Simulation summary

crystal & space group & system & experiment & theory & remark & net moment [μB per atom] \\
\hline
F$_4$LiV & Cmmm, orthorhombic & - & - & DFT (PBEsol) & - & 0.33 \\
PuNiC2 & Amm2 & (010) surface, 4.5 Å film & - & PBEsol+SOC & - & 1.25 \\
LiVTiSe4 & Cm & (010) surface, 5.2 Å film & - & r2SCAN meta-GGA & - & 0.15 \\
AgAu$_2$Mn & I$\bar{4}$m2, tetragonal & (1 0 0) surface, d$_{slab}$ = 8.0 Å & - & HSE06 hybrid DFT & - & 1.18 \\
HoIn$_3$ & Pm$\bar{3}$m, cubic & (1 1 1) surface, d$_{slab}$ = 5.3 Å & - & BEEF-vdW & - & 0.85 \\
Co$_4$NiPd & P3m1, trigonal & - & - & DFT (PBEsol) & - & 1.26 \\
Al$_3$CrLa$_2$ & P6$_3$/mmc, hexagonal & (10$\bar{1}$0) surface, d$_{slab}$ = 4.9 Å & - & PBEsol+SOC & - & 0.47 \\
Co$_2$Cu$_5$ & C2/m, monoclinic & (1 0 0) surface, d$_{slab}$ = 12.3 Å & - & DFT (PBEsol) & - & 0.45 \\
Ge$_2$MoO$_6$ & C2/c, monoclinic & (0 0 1) surface, d$_{slab}$ = 5.3 Å & - & HSE06 hybrid DFT & - & 0.00 \\
Mn2ZrGe2 & I4/mmm & - & - & DFT-LDA & - & 0.91 \\
Mg2TiAu3 & P4/mmm & (110) surface, 6.7 Å film & - & r2SCAN meta-GGA & doubtful & 0.19 \\
Co$_4$CrGe$_4$Mn$_3$ & C2/m, monoclinic & - & - & DFT (PBEsol) & - & 0.92 \\
CoGe$_2$NiZr$_2$ & P$\bar{4}$m2, tetragonal & - & - & DFT (PBEsol) & - & 0.08 \\
CoCu$_6$Ni & R3m, rhombohedral & (11$\bar{2}$0) surface, d$_{slab}$ = 5.0 Å & - & r2SCAN meta-GGA & - & 0.35 \\
AgTl2CrCl6 & C2/m & (010) surface, 10.3 Å film & - & HISS & - & 0.30 \\
V2FeNi3Zn6 & I4mm & - & - & r2SCAN meta-GGA & doubtful & 0.24 \\
Co$_4$Mn & I4/m, tetragonal & (1 1 0) surface, d$_{slab}$ = 11.6 Å & - & DFT-LDA & - & 1.84 \\
Br$_6$CoMg$_2$ & P$\bar{3}$1m, trigonal & - & - & rev-vdW-DF2 & - & 0.33 \\
AsSU & P4/nmm, tetragonal & (1 0 0) surface, d$_{slab}$ = 5.7 Å & - & r2SCAN meta-GGA & - & 0.78 \\
PuCu2Si2 & I4/mmm & (100) surface, 5.9 Å film & - & DFT (PBEsol) & not the ground state & 1.11 \\
FeOPdTe & P4/nmm, tetragonal & (1 0 0) surface, d$_{slab}$ = 5.8 Å & - & HSE06 hybrid DFT & - & 0.90 \\
Ni$_7$Pt$_3$ & Pmm2, orthorhombic & (1 1 0) surface, d$_{slab}$ = 4.2 Å & - & DFT (PBEsol) & - & 0.67 \\
Ca$_3$Fe$_2$O$_9$Ru & P$\bar{3}$m1, trigonal & - & - & r2SCAN meta-GGA & - & 0.70 \\
Ag$_2$AlMn$_2$S$_6$ & C2/m, monoclinic & (1 1 0) surface, d$_{slab}$ = 9.7 Å & - & HSE06 hybrid DFT & - & 0.64 \\
Co2Pd3Ni & P3m1 & (11-20) surface, 6.6 Å film & - & HSE06 hybrid DFT & - & 1.02 \\
Ta$_8$Zn & - & slab model of the (110) surface, thickness ≈ 14 Å, Ti substituted for the outermost Ta & - & r2SCAN meta-GGA & - & 0.61 \\
Al$_{12}$Cr & - & slab model of the (001) surface, thickness ≈ 8 Å, Ga substituted for the outermost Al & - & HSE06 hybrid DFT & doubtful & 0.17 \\
Cu$_2$O$_4$Zn & Fd$\bar{3}$m, cubic & - & - & DFT-LDA & - & 0.36 \\
AlCe & Cmcm, orthorhombic & - & saturation moment per atom 0.8 μB (in a saturating field, 2 K, magnetisation at 140 kOe) & HSE06 hybrid DFT & - & 0.51 \\
Mn$_3$Sn & - & slab model of the (10$\bar{1}$0) surface, thickness ≈ 9 Å, Pt substituted for the outermost Sn & - & DFT (PBEsol) & doubtful & 0.96 \\
KLaYMnO5 & Imm2 & - & - & r2SCAN-L & - & 0.44 \\
LaFeCN & P4/nmm & (100) surface, 5.4 Å film & - & r2SCAN meta-GGA & - & 0.57 \\